DFT results

Co₄As₂P₂SeS₃ (#1) | DFT-LDA (remark: doubtful: it includes the strain energy of another functional's geometry) | Co₄P₄SeS₃–Co₄As₄SeS₃ mixing energy (R3 endmembers as reference) 3.028 meV/atom
AgNi₃Fe₂ (#123) | MS-PBEl (remark: doubtful: it includes the strain energy of another functional's geometry) | E_form 0.1 eV per atom
In₄NAs₂P (#156) | DFT (PBEsol) | E_form 0.0 eV per atom
Al4PAsSb2 (Pmm2) | DFT (PBEsol) | polycrystalline longitudinal sound velocity 5.403 km/s | polycrystalline shear wave velocity 2.996 km/s | θD^el 338.7 K
RbK₃F₈ (#71) | DFT (PBEsol) | largest normal-mode wavenumber at the simulation cell's Brillouin-zone center 428.2 cm^-1
AlKSi (#194) | r2SCAN meta-GGA (remark: without LO-TO splitting) | ω_max(Γ) 450 cm^-1
MgZn2SeTe2 (Imm2) | DFT (PBEsol) | volume per atom 28 Å3/atom
MgHgSe2 (P-4m2) | HSE06 hybrid DFT | computed band-gap energy 1.5 eV
AgKC₂ (#123), -0.75% (110) biaxial strain | HISS (remark: without LO-TO splitting) | ω_max(Γ) 2131 cm^-1 [experiment: unstrained AgKC2 (P4/mmm): highest zone-centre phonon 1963 cm⁻¹ (Raman)]
Pd₂La₂O₅ (#84), sheared by +1.5% between the [001] and [110] axes | r2SCAN+SOC | computed band-gap energy 1.4 eV
strontium zinc oxide (SrZnO₂) (#63), with the lattice vectors of BaZnO₂ | DFT (PBEsol) | computed direct gap Eg,dir 1.575 eV [experiment: SrZnO2 (Pnma): band gap 3.95 eV (nanostructure, optical absorption edge)]
MgZn3Te3Se (Amm2) | SevenNet-l3i5 (machine-learned potential) | Hill shear modulus 18.07 GPa | VRH Young's modulus 47.46 GPa | largest normal-mode wavenumber at the simulation cell's Brillouin-zone center 269.6 cm^-1 | Poisson's ratio (Voigt–Reuss–Hill average) 0.313 | polycrystalline longitudinal sound velocity 3.710 km/s | polycrystalline shear wave velocity 1.934 km/s